Calculated properties

- calcium copper oxide (CaCu2O3) (Pmmn, #59): DFT (r2SCAN) lattice constant a 4.056 Å, lattice constant b 10.27 Å, lattice constant c 3.516 Å, density 4.878 g/cm³, mean distance to the nearest neighbour 1.937 Å, mean distance from Ca to its 6 nearest neighbours 2.386 Å [experiment: a = 9.949 Å (orthorhombic buckled two-leg ladder, 10 K, Pmmn setting, neutron powder diffraction, on the paper's own axes)]